Simulation summary

We ran PBEsol0 on a neutral niobium vacancy defect (Vac_Nb) in Sr2FeNbO6 in No. 14 (40-atom cell) (remark: not the ground state) and found that its calculated largest eigenvalue gap in the neighborhood of the Fermi level is 1.580 eV, its calculated E_LUMO − E_HOMO is 0.000 eV, its total magnetization of the cell is 15 Bohr magnetons and its maximum local spin moment is 3.846 Bohr magnetons. In experiments on undoped Sr2FeNbO6 (cubic double perovskite, Fm-3m), the band gap is 2.06 eV.
We ran DFT-HSE06 on substitutional chlorine on the sulfur site (Cl_S) (site 1 of 4) in CsCrP2S7 in No. 5 (1 in 28) and found that its calculated largest eigenvalue gap in the neighborhood of the Fermi level is 1.733 eV, its calculated E_LUMO − E_HOMO is 1.733 eV, its total magnetization of the cell is 11 Bohr magnetons and its maximum local spin moment is 2.956 Bohr magnetons.
When substitutional manganese on the copper site (Mn_Cu) in SrYCuSe3 in No. 63 (1 in 6) is calculated with DFT-PBEsol (remark: doubtful: the moment doesn't fit the electron count, so bands are partly filled on this k-mesh), the calculated largest eigenvalue gap in the neighborhood of the Fermi level is 0.638 eV and the calculated E_LUMO − E_HOMO is 0.000 eV.
When Li3HTeO4 in No. 11 is calculated with DSH+SOC, the calculated largest eigenvalue gap in the neighborhood of the Fermi level is 6.791 eV and the calculated E_LUMO − E_HOMO is 6.791 eV.
When substitutional gadolinium on the strontium site (Gd_Sr) (4-fold site) in SrHfO3 in No. 63 (1 in 8) is calculated with DFT-HSE06, the calculated largest eigenvalue gap in the neighborhood of the Fermi level is 5.291 eV and the calculated E_LUMO − E_HOMO is 0.000 eV. Experiment gives undoped SrHfO3 (cubic perovskite, Pm-3m) a band gap of 6.1 eV.
We ran DFT-HSE06 on RbEuS2O8 in No. 15 and found that its calculated largest eigenvalue gap in the neighborhood of the Fermi level is 3.727 eV, its calculated E_LUMO − E_HOMO is 2.924 eV and its maximum local spin moment is 5.979 Bohr magnetons.
When a neutral sulfur-on-selenium antisite defect (S_Se) (site 3 of 3) in Hf2Zr2S5Se3 in No. 6 (24-atom cell) is calculated with DD-RSH-CAM, the calculated largest eigenvalue gap in the neighborhood of the Fermi level is 1.300 eV and the calculated E_LUMO − E_HOMO is 1.300 eV.
We ran DD-PBE0 on NaBaHgSb in F-43m and found that its calculated largest eigenvalue gap in the neighborhood of the Fermi level is 0.968 eV and its calculated E_LUMO − E_HOMO is 0.968 eV.
We ran revM11 on substitutional arsenic on the antimony site (As_Sb) (site 4 of 6) in In5AlSb6 in No. 156 (1 in 18) and found that its calculated largest eigenvalue gap in the neighborhood of the Fermi level is 4.123 eV and its calculated E_LUMO − E_HOMO is 4.123 eV.
When a neutral sulfur vacancy defect (Vac_S) in Bi2Te2S in No. 2 (30-atom cell) is calculated with DFT-HSE06, the calculated largest eigenvalue gap in the neighborhood of the Fermi level is 0.637 eV and the calculated E_LUMO − E_HOMO is 0.000 eV. In the lab, undoped Bi2Te2S (R-3m) shows a band gap of 0.22 eV (polycrystal, from the Seebeck coefficient against temperature).
When zinc-blende GaN in F-43m is calculated with PBEsol+SOC, the calculated largest eigenvalue gap in the neighborhood of the Fermi level is 1.719 eV and the calculated E_LUMO − E_HOMO is 1.719 eV. As measured, it has a band gap of 3.3 eV (zincblende, 0 K).
When Zn2TiO4 in P4322 is calculated with DD-r2SCANH, the calculated largest eigenvalue gap in the neighborhood of the Fermi level is 4.910 eV and the calculated E_LUMO − E_HOMO is 4.910 eV. Experiment gives Zn2TiO4 (cubic inverse spinel, Fd-3m) an optical gap of 3.44 eV (direct Tauc plot, phase assigned within multiphase powder, diffuse reflectance Tauc plot).
When substitutional calcium on the magnesium site (Ca_Mg) in wolframite-type MgMoO4 (1 in 4) is calculated with N12-SX, the calculated largest eigenvalue gap in the neighborhood of the Fermi level is 4.222 eV and the calculated E_LUMO − E_HOMO is 4.222 eV. Experiment gives MgMoO4 (C2/m) an optical gap of 4.97 eV (the energy at which the edge's Urbach tails converge, from 100 to 500 K, by optical absorption, on a single crystal).
When substitutional carbon on the nitrogen site (C_N) (site 1 of 5) in Ga3Al3N5P in No. 8 (1 in 15) is calculated with DFT-r2SCAN, the calculated largest eigenvalue gap in the neighborhood of the Fermi level is 0.563 eV and the calculated E_LUMO − E_HOMO is 0.000 eV.
When substitutional selenium on the oxygen site (Se_O) (2-fold site) in AuAsO3 in No. 12 (1 in 24) is calculated with HISS, the calculated largest eigenvalue gap in the neighborhood of the Fermi level is 1.100 eV and the calculated E_LUMO − E_HOMO is 1.100 eV.
When Cs2LiMnO4 in Cmc21 is calculated with GW (G0W0@r2SCAN), the calculated largest eigenvalue gap in the neighborhood of the Fermi level is 4.295 eV and the calculated E_LUMO − E_HOMO is 4.295 eV.
When V substituting for Ti in Ti2Pt2GaSb in I-42d (1 in 8) is calculated with DFT-r2SCAN, the calculated largest eigenvalue gap in the neighborhood of the Fermi level is 0.328 eV and the calculated E_LUMO − E_HOMO is 0.328 eV.
When CdZn6Te7 in R3m is calculated with DFT-HSE06, the calculated largest eigenvalue gap in the neighborhood of the Fermi level is 1.845 eV and the calculated E_LUMO − E_HOMO is 1.845 eV.
We ran DFT-r2SCAN on substitutional silicon on the germanium site (Si_Ge) in TiRuFeGe in No. 216 (1 in 8) and found that its calculated largest eigenvalue gap in the neighborhood of the Fermi level is 0.434 eV and its calculated E_LUMO − E_HOMO is 0.434 eV.
We ran r2SCAN0 on cubic BN and found that its calculated largest eigenvalue gap in the neighborhood of the Fermi level is 6.917 eV and its calculated E_LUMO − E_HOMO is 6.917 eV. Experiment gives it a band gap of 6.4 eV (cubic).
When RbAu2PSe4 in No. 23 is calculated with DFT-HSE06, the calculated largest eigenvalue gap in the neighborhood of the Fermi level is 2.243 eV and the calculated E_LUMO − E_HOMO is 2.243 eV.
We ran DSH on a neutral sodium-on-lithium antisite defect (Na_Li) in NaLiBe2P2 in No. 164 (54-atom cell) and found that its calculated largest eigenvalue gap in the neighborhood of the Fermi level is 2.512 eV and its calculated E_LUMO − E_HOMO is 2.512 eV.
When substitutional silicon on the hafnium site (Si_Hf) in cotunnite HfO2 (1 in 16) is calculated with PBE0, the calculated largest eigenvalue gap in the neighborhood of the Fermi level is 5.808 eV and the calculated E_LUMO − E_HOMO is 5.808 eV. As measured, undoped HfO2 (monoclinic, P21/c) has a band gap of 6.0 eV (approximate).
When a neutral tellurium vacancy defect (Vac_Te) (site 1 of 3) in Hg4ZnSe2Te3 in No. 44 (30-atom cell) is calculated with DFT-HSE06, the calculated largest eigenvalue gap in the neighborhood of the Fermi level is 0.839 eV and the calculated E_LUMO − E_HOMO is 0.839 eV.
We ran DFT-HSE06 on Cs2TlTiCl6 in R-3 (remark: doubtful) and found that its calculated largest eigenvalue gap in the neighborhood of the Fermi level is 2.716 eV.
When Ga substituting for Hg in Li2HgBr4 in P-42m (1 in 4) is calculated with DFT-HSE06, the calculated largest eigenvalue gap in the neighborhood of the Fermi level is 2.906 eV and the calculated E_LUMO − E_HOMO is 0.000 eV.
We ran DFT (LDA) on substitutional selenium on the oxygen site (Se_O) in Zn2BiSbO6 in No. 148 (1 in 18) and found that its calculated largest eigenvalue gap in the neighborhood of the Fermi level is 2.163 eV and its calculated E_LUMO − E_HOMO is 2.163 eV.
When substitutional platinum on the aluminum site (Pt_Al) in CaTi2O4-type MgAl2O4 (1 in 12) is calculated with DD-RSH-CAM, the calculated largest eigenvalue gap in the neighborhood of the Fermi level is 4.671 eV, the calculated E_LUMO − E_HOMO is 4.671 eV, the total magnetization of the cell is 1 Bohr magnetons and the maximum local spin moment is 0.629 Bohr magnetons.
We ran PBEsol+D3 on Cd substituting for Ag in BaAgTeF in P4/nmm (12.5% Cd) and found that its calculated largest eigenvalue gap in the neighborhood of the Fermi level is 1.390 eV and its calculated E_LUMO − E_HOMO is 0.000 eV.
We ran DFT-HSE06 on Cd3ZnSSe3 in No. 156 and found that its calculated largest eigenvalue gap in the neighborhood of the Fermi level is 1.589 eV and its calculated E_LUMO − E_HOMO is 1.589 eV.
When a neutral indium vacancy defect (Vac_In) (site 4 of 5) in In5GaP6 in No. 8 (36-atom cell) is calculated with r2SCAN+D3(BJ) (remark: doubtful: the moment doesn't fit the electron count, so bands are partly filled on this k-mesh), the calculated largest eigenvalue gap in the neighborhood of the Fermi level is 0.617 eV and the calculated E_LUMO − E_HOMO is 0.000 eV.
We ran DFT-r2SCAN on substitutional chlorine on the selenium site (Cl_Se) in MgCd6SeTe6 in No. 160 (1 in 4) and found that its calculated largest eigenvalue gap in the neighborhood of the Fermi level is 1.055 eV and its calculated E_LUMO − E_HOMO is 0.000 eV.